{"formula": "LiLuNiSn", "sg": "No. 216", "case": "+1% (001) biaxial strain", "xc": "PBEsol", "theoretical smallest direct gap [eV]": 0.907}
{"formula": "BiSbSTe2", "sg": "No. 8", "case": "+2% strain along [010], no Poisson relaxation", "xc": "PBEsol+D3", "theoretical smallest direct gap [eV]": 0.332}
{"formula": "InSbSe3", "sg": "No. 36", "xc": "LDA", "remark": "doubtful: the gap is so narrow that the bands may be crossed or inverted", "theoretical smallest direct gap [eV]": 0.881, "experiment": "InSbSe3 (Pnma): band gap = 0.92 eV (optical measurement)"}
{"formula": "MgZnTe2", "sg": "P-4m2", "xc": "LDA (VWN)", "theoretical smallest direct gap [eV]": 1.368}
{"formula": "diindium pentatelluride", "sg": "No. 12", "case": "+2.25% uniaxial deformation along [010]", "xc": "HSE06+D3(BJ)", "theoretical smallest direct gap [eV]": 1.418, "energy relative to the unstrained cell [meV/atom]": 2.674, "uniaxial stress, positive in tension [GPa]": 1.193}
{"formula": "In8NP7", "sg": "No. 115", "xc": "TASK", "theoretical smallest direct gap [eV]": 0.904}
{"formula": "Li2ThSnSe4", "sg": "No. 10", "case": "-3% (001) biaxial strain", "xc": "r²SCAN", "theoretical smallest direct gap [eV]": 1.010}
{"formula": "Sr2Ca2P2S", "sg": "No. 139", "xc": "DD-RSH-CAM", "theoretical smallest direct gap [eV]": 1.727}
{"formula": "AgCNS", "sg": "Pnnm", "case": "-0.75% biaxial strain in the (001) plane", "xc": "HSE06", "theoretical smallest direct gap [eV]": 3.434, "energy relative to the unstrained cell [meV/atom]": 0.139, "mean in-plane stress, positive in tension [GPa]": -0.140}
{"formula": "SrHgC2O6", "sg": "No. 148", "xc": "HSE06", "theoretical smallest direct gap [eV]": 4.470}
{"formula": "zincblende cadmium(II) selenide", "case": "-0.8% uniaxial deformation along [111]", "xc": "HSE06", "theoretical smallest direct gap [eV]": 1.484, "experiment": "unstrained CdSe (zincblende, F-43m): band gap = 1.7 eV (300 K)"}
{"formula": "Al2B4N3P3", "sg": "C222", "case": "+1.5% uniaxial strain along [100]", "xc": "MN12-SX", "theoretical smallest direct gap [eV]": 1.492}
{"formula": "BaAu2P4", "sg": "No. 70", "case": "+1% (010) biaxial strain", "xc": "HISS", "theoretical smallest direct gap [eV]": 1.353, "energy relative to the unstrained cell [meV/atom]": 0.780, "mean in-plane stress, positive in tension [GPa]": 0.543}
{"formula": "cubic caesium silver bismuth bromide", "case": "under an applied pressure of 2 GPa", "xc": "HSE06@PBE", "theoretical smallest direct gap [eV]": 3.229, "experiment": "Cs2AgBiBr6 (Fm-3m): smallest direct gap = 2.5 eV (film, optical absorption)"}
{"formula": "ordered Cs0.5Rb0.5Br", "sg": "No. 123", "xc": "r2SCAN+D4", "theoretical smallest direct gap [eV]": 5.056}
{"formula": "Si2CGe", "sg": "No. 115", "xc": "HSE06", "theoretical smallest direct gap [eV]": 0.398}
{"formula": "chalcopyrite beryllium silicon nitride", "case": "-0.75% (100) biaxial strain", "xc": "HSE06", "theoretical smallest direct gap [eV]": 4.822}
{"formula": "InAl2B2N5", "sg": "No. 44", "case": "+1.5% uniaxial deformation along [001]", "xc": "DSH", "theoretical smallest direct gap [eV]": 4.141}
{"formula": "BiInO3", "sg": "Pna21", "case": "+1.5% biaxial strain in the (010) plane", "xc": "HSE06", "theoretical smallest direct gap [eV]": 4.381}
{"formula": "Cd3HgS2Se2", "sg": "No. 156", "xc": "DD-RSH-CAM", "theoretical smallest direct gap [eV]": 1.321}
{"formula": "CaRuO4", "sg": "I41/a", "xc": "HSE06", "theoretical smallest direct gap [eV]": 2.210, "largest spin moment on one atom [μB]": 0.949}
{"formula": "Sr3PCl3", "sg": "Pm-3m", "xc": "TPSSh", "theoretical smallest direct gap [eV]": 2.359}
{"formula": "ZnInNO", "sg": "No. 26", "xc": "HSE06", "theoretical smallest direct gap [eV]": 1.345}
{"formula": "YCuSSe", "sg": "No. 35", "xc": "HSE06", "theoretical smallest direct gap [eV]": 1.991}